Simulation summary

When Ni replacing Cu ($\mathrm{Ni_{Cu}}$) in rhodium copper silicide Rh$_{2}$CuSi (space group No. 225) (1 in every 8 substituted) is calculated with hybrid DFT (HSE06), the density of electronic states g(E) within roughly 0.4 eV on either side of the Fermi level is 0.268 states/eV per atom, the spin polarization near E$_{F}$ is -24.72 %, the net spin magnetic moment per cell is 2.774 Bohr magnetons and the maximum atom-resolved spin moment is 1.295 Bohr magnetons.

When a (11$\bar{2}$0)-oriented surface of mitrofanovite Pt$_{3}$Te$_{4}$ (space group No. 166) (8.0 Å slab) is calculated with DFT (r2SCAN), the mean nearest-neighbour (NN) spacing is 2.599 Å, the film thickness (nucleus to nucleus) is 6.347 Å and the shortest interatomic distance is 2.574 Å.

We ran DFT (PBEsol) on a (001)-oriented surface of vanadium niobium oxide VNbO$_{4}$ (space group No. 13) (5.0 Å slab) and found that its specific surface energy is 1.11 J/m².

When Pb replacing As ($\mathrm{Pb_{As}}$) in KCsAs$_{2}$P (space group No. 69) (1 in every 12 substituted) is calculated with hybrid DFT (HSE06), the calculated max. energy gap near E$_{F}$ is 0.274 eV, the calculated highest occupied to lowest unoccupied eigenvalue gap is 0.274 eV, the net spin magnetic moment per cell is 1 Bohr magnetons and the maximum atom-resolved spin moment is 0.130 Bohr magnetons.

When intermetallic Ti$_{2}$NiAl$_{3}$ (space group No. 194) is calculated with DFT (LDA), the density of electronic states g(E) within roughly 0.4 eV on either side of the Fermi level is 1.028 states/eV per atom and the maximum atom-resolved spin moment is 0.000 Bohr magnetons.

We ran r2SCAN+D3(BJ) on the bismuth telluride Bi$_{2}$Te$_{3}$ (space group No. 62) and found that its average volume per atom is 35.1 Å³/atom. Measurements on Bi2Te3 (R-3m) find a volume of 33.95 Å³/atom (diffraction).

When a (100)-oriented surface of calcium nickel oxide CaNiO$_{3}$ (space group No. 140) (5.0 Å slab) is calculated with vdW-DF2 (remark: doubtful: it includes the strain energy of another functional's geometry), the specific surface energy is 0.79 J/m².

We ran PBEsol+SOC on Fe4Se3S3 (space group R32) and found that its calculated energy band gap is 0.00 eV.

When GaY$_{3}$Se$_{4}$S$_{2}$ (space group No. 1) is calculated with hybrid DFT (HSE06), the density is 4.773 g/cm³, the mean nearest-neighbour (NN) spacing is 2.551 Å, the a-axis lattice constant is 6.644 Å, the cell parameter along the b axis is 8.726 Å, the length of lattice vector c is 8.809 Å and the mean shortest distance from S to any other atom is 2.505 Å.

We ran DFT (r2SCAN) on a neutral missing C atom ($\mathrm{Va_{C}}$) (site 3 of 3) in monoclinic V$_{6}$C$_{5}$ (space group No. 12) (in the carbon-rich limit, using a cell of 33 atoms) and found that its defect formation energy is 1.64 eV.

When Se replacing Cl ($\mathrm{Se_{Cl}}$) in silver zinc chloride Ag$_{2}$ZnCl$_{4}$ (space group No. 82) (12.5% Se substitution) is calculated with DFT (r2SCAN) (remark: doubtful: the cells may differ in a second way, such as a distortion that only some of them made, so their differences needn't come from the stated change), the doped-site bond distance d$_{avg}$, averaged over the 3 nearest neighbours is 2.492 Å.

We ran MACE-MPA-0 (machine-learned potential) on Bi replacing Mg ($\mathrm{Bi_{Mg}}$) in magnesium yttrium telluride MgY$_{2}$Te$_{4}$ (space group No. 141) (1 in every 4 substituted) and found that its energy of substitution is 2.29 eV.

We ran RS-DDH on Nb substituting for Cu in chalcopyrite CuGaS2 (space group I-42d) (1 in 10) and found that its calculated max. energy gap near E$_{F}$ is 1.351 eV and its calculated highest occupied to lowest unoccupied eigenvalue gap is 0.444 eV. Experiment gives undoped CuGaS2 (chalcopyrite, I-42d) a band gap of 2.4 eV.

When a (311)-oriented surface of Cu3Au-type Pt$_{3}$Cr (5.8 Å slab) is calculated with HISS (remark: doubtful: the result may have an error that comes from the set-up or the analysis), the maximum atom-resolved spin moment is 3.569 Bohr magnetons.

We ran DFT (r2SCAN) on Ni$_{2}$TiHfSiGe (space group No. 8) and found that its directionally averaged hole effective mass (harmonic mean) is 0.714 m0 and its energy of mixing ΔE$_{mix}$ (reference states: HfTiNi$_{2}$Si$_{2}$ and HfTiNi$_{2}$Ge$_{2}$, both in space group R3m) is -0.824 meV/atom.

We ran DFT (r2SCAN) on Mn substituting for Mo in scheelite-type BaMoO4 (space group I41/a) (1 in 4) and found that its a-axis lattice constant is 5.554 Å, its length of lattice vector c is 12.86 Å, its doped-site bond distance d$_{avg}$, averaged over the 4 nearest neighbours is 1.644 Å and its change in cell volume per atom is -1.351 %.

We ran DFT (PBEsol) on the neutral Ge self-interstitial ($\mathrm{Ge_{i}}$) in Si$_{3}$CGe$_{2}$ (space group No. 156) (24-atom host supercell) (remark: doubtful: the cells may differ in a second way, such as a distortion that only some of them made, so their differences needn't come from the stated change) and found that its density of electronic states g(E) within roughly 0.4 eV on either side of the Fermi level is 0.253 states/eV per atom.

When the magnesium cadmium mercury sulfide MgCdHg$_{4}$S$_{6}$ (space group No. 8) is calculated with DFT (PBEsol), the bulk elastic modulus is 60 GPa.

We ran hybrid DFT (HSE06) on a (110)-oriented surface of strontium manganese tin oxide Sr$_{2}$Mn$_{2}$SnO$_{8}$ (space group No. 12) (10.4 Å slab) and found that its mean nearest-neighbour (NN) spacing is 1.945 Å, its film thickness (nucleus to nucleus) is 8.752 Å and its shortest interatomic distance is 1.686 Å.

When a (11$\bar{2}$0)-oriented surface of intermetallic SrCuBi (space group No. 187) (13.6 Å slab) is calculated with DFT (r2SCAN), the valence band maximum below the vacuum level is 3.38 eV.

When ordered Ge$_{3.5}$Si$_{2.5}$C (space group No. 160) is calculated with DFT (PBEsol), the density of electronic states g(E) within roughly 0.4 eV on either side of the Fermi level is 0.121 states/eV per atom.

When Mo replacing vanadium ($\mathrm{Mo_{V}}$) in intermetallic Ta$_{6}$VRu (space group No. 139) (1 in every 4 substituted) is calculated with DFT (r2SCAN), the energy of substitution is -0.57 eV.

When a (101)-oriented surface of ThCr2Si2-type Ru$_{2}$BaAs$_{2}$ (7.8 Å slab) is calculated with DFT (r2SCAN), the mean nearest-neighbour (NN) spacing is 2.604 Å, the film thickness (nucleus to nucleus) is 6.686 Å and the shortest interatomic distance is 2.373 Å.

We ran vdW-DF-C09 on a film with its surfaces parallel to the (001) planes of lanthanum aluminum germanide LaAlGe$_{2}$ (thickness: approx. 7 Å, indexing: ordered cell, substitution: Co for outermost Al) and found that its density of electronic states g(E) within roughly 0.2 eV on either side of the Fermi level is 0.982 states/eV per atom.